Calculated properties

| Crystal | Symmetry | Functional | Remark | Formation energy [eV per atom] | observed |
|---|---|---|---|---|---|
| CsCuS | Cmcm | r2SCAN | - | -0.9 | - |
| BeHg₂MgTe₄ | I-4 | PBEsol | - | -0.3 | - |
| ScZrV₂P₂ | I4mm | r2SCAN | - | -1.2 | - |
| InAl₄AsSb₄ | R3m | r²SCAN+SOC | doubtful: it includes the strain energy of another functional's geometry | -0.3 | - |
| BaLu3 | P4/mmm | PBEsol | - | 0.2 | - |
| Sr2RuAuSi2 | P-4m2 | mBEEF | doubtful: it includes the strain energy of another functional's geometry | -0.5 | - |
| Lu₂Zr₂Ag | I4/mmm | r2SCAN | - | -0.1 | - |
| BaPtWO₆ | P312 | MS1 | - | -1.9 | - |
| SrCdSi | I-4m2 | r2SCAN | - | -0.4 | - |
| HfRh | Cmcm | WC | doubtful: it includes the strain energy of another functional's geometry | -0.8 | HfRh (Pm-3m): formation enthalpy = -192 kJ/mol (give or take 0.023) |
| NaRhS2 | R-3m | MS2 | doubtful: it includes the strain energy of another functional's geometry | -0.9 | - |
| Cd₅S₄Se | Imm2 | LDA | doubtful: it includes the strain energy of another functional's geometry | -0.6 | - |
| AgGaSiSe₄ | I-4 | PET-OMat-S (machine-learned potential) | - | -0.4 | - |
| In₂MnZnF₆ | Fm-3m | PBEsol | - | -2.0 | - |
| KBr₂Cl | R-3m | HSE06 | - | -0.9 | - |
| AgCu | Amm2 | HSE06 | - | 0.3 | - |
| Y₂Ag₃ | I4/mmm | HSE06 | - | -0.3 | - |
| NbIO4F2 | P1 | r²SCAN+D3(BJ) | - | -1.9 | - |
| Sr₂ScRuO₆ | Fm-3m | PBEsol | not the ground state | -2.6 | - |
| MgHgTeSe | Cm | HSE06 | - | -0.8 | - |
| K₂SnCl₂I₄ | C2/m | PBEsol+SOC | doubtful: it includes the strain energy of another functional's geometry | -1.2 | - |
| HfTi₂C₃ | P3m1 | HSE06 | - | -0.3 | - |
| Sn₃Si₄Ge₇ | R3m | HSE06 | doubtful: it includes the strain energy of another functional's geometry | 0.1 | - |
| calcium metaphosphate (CaP₂O₆) | C2/m | optPBE-vdW | - | -2.5 | CaP2O6 (amorphous): formation enthalpy = -587 kcal/mol (298 K) |
| SrCaNH | R3m | PBEsol | - | -0.8 | - |
| CoCu₅ | Cmmm | vdW-DF-cx | doubtful: it includes the strain energy of another functional's geometry | 0.1 | - |
| LaCuO | P4/nmm | SevenNet-0 (machine-learned potential) | - | -1.8 | - |
| Sn₄Se₃S | Cm | PET-MAD-S 1.6 (machine-learned potential) | doubtful: it includes the strain energy of another functional's geometry | -0.4 | - |
| Mg₃Zn₄Te₇ | R3m | r²SCAN+D3(BJ) | doubtful: it includes the strain energy of another functional's geometry | -0.7 | - |
| SrCaZn₂Sn₂ | P3m1 | PET-OMAD-S (machine-learned potential) | - | -0.5 | - |
| Lu₂S₂BrI | Pmm2 | rVV10 | - | -2.1 | - |
| A15 Ta₃Sb | - | r²SCAN+D3(BJ) | - | -0.2 | - |